Calculated properties

When unstrained Y2O3 (Ia-3) is measured, the refractive index is 1.92 (mean index). A-type Y2O3 [P-3m1] (-1% uniaxial strain along [11-20]) was studied in HSE06+BSE, where its BSE refractive index at 589 nm equals 2.164.
trigonal V2Re7 [P-3m1] ((0001) in-plane biaxial strain of -0.8%) was studied in r2SCAN meta-GGA, where its atomic volume equals 14.3 Å³ per atom.
In experiments on unstrained Ti3C2Si (P63/mmc), the band gap is 0 eV (a metal, no gap). Within HSE06 hybrid DFT, hexagonal Ti3C2Si [P63/mmc] ((10-10) plane strained biaxially by +3%, remaining dimensions unchanged) is found to have a theoretical energy band gap of 0.00 eV.
Within vdW-DF3-opt1, orthorhombic Cu5RuAl6 [Cmmm] is found to have a density of states within about 0.4 eV of the Fermi energy of 0.255 states/eV per atom.
Within r2SCAN+SOC, cubic LaLi5 [F-43m] is found to have a theoretical energy band gap of 0.00 eV.
Within MS-B86bl, trigonal Cd2Zn4Se3Te3 [P3m1] is found to have a hole eff. mass (directional harmonic avg.) of 0.244 m_0.
Within HSE06 hybrid DFT, tetragonal Ca2Ir4ZnPb3 [P-4m2] is found to have a theoretical energy band gap of 0.00 eV.
tetragonal RbNaPo [P4/nmm] was studied in WC, where its median optical excitation energy equals 3.974 eV.
Within MACE-MPA-0 (machine-learned potential), monoclinic Ag4Sn [C2/m] (remark: doubtful) is found to have a VRH shear modulus G of 18.15 GPa, a Hill Young's modulus EH of 50.05 GPa, a C11 of 88.14 GPa, a C12 of 55.56 GPa, a C13 of 62.30 GPa and a C33 of 82.78 GPa.
Within DFT (PBEsol), trigonal In6N4PAs [P3m1] is found to have an E_form of 0.07 eV/atom.
W3VCrN5 [R3m] (on the lattice of Nb3VCrN5) was studied in r2SCAN meta-GGA, where its mean nearest-neighbour distance equals 2.054 Å and its avg. NN distance at the W site (6 neighbors) equals 2.199 Å.
Experimentally, La2Zr2O7 (Fd-3m) at ambient pressure has a volume of 14.35 Å³/atom (diffraction). Within HSE06 hybrid DFT, cubic La2Zr2O7 [Fd-3m] (under 6 GPa) is found to have an atomic volume of 13.8 Å³ per atom.